Calculated properties

crystal, symmetry, case, functional, remark, volume [Å³ per atom], lab value
SnFe3Ge2, P6/mmm, "ε_[11-20] = -1%, uniaxial", DFT-r2SCAN, -, 15.6, -
ZrRh2Ga, Immm, -, SG4, -, 15.3, -
SrIn2PbCl6, R3, -, DFT-HSE06, -, 34.7, -
Ta2W2Cu, I4/mmm, -, optB88-vdW, -, 16.1, -
ScInAl2N4, P-4m2, "biaxial ε∥ = +1.6%, (001) plane", vdW-DF-cx, -, 12.9, -
WHfSi2, P21/m, -, HSE12s, -, 15.5, -
HgAlTeI, P3m1, -, SevenNet-0 (machine-learned potential), doubtful: it relaxed to a cell whose proportions differ from the given one's by over 8%, 45.4, -
Hf3Si2, P4/mbm, -1% biaxial strain in the (001) plane, PET-OMat-S (machine-learned potential), -, 17.9, -
Ir2Ga3, P-3m1, -, DFT-HSE06, -, 15.7, -
BN (boron nitride), P-6m2, "ε_[1-100] = -4.5%, uniaxial", rev-vdW-DF2, -, 8.5, unstrained BN (F-43m): volume 5.91 Å³/atom (diffraction)
Ge3Se2S, P-1, -, r²SCAN+rVV10, -, 23.0, -
Mo4GeSn3, P-43m, -, DFT-HSE06, -, 28.5, -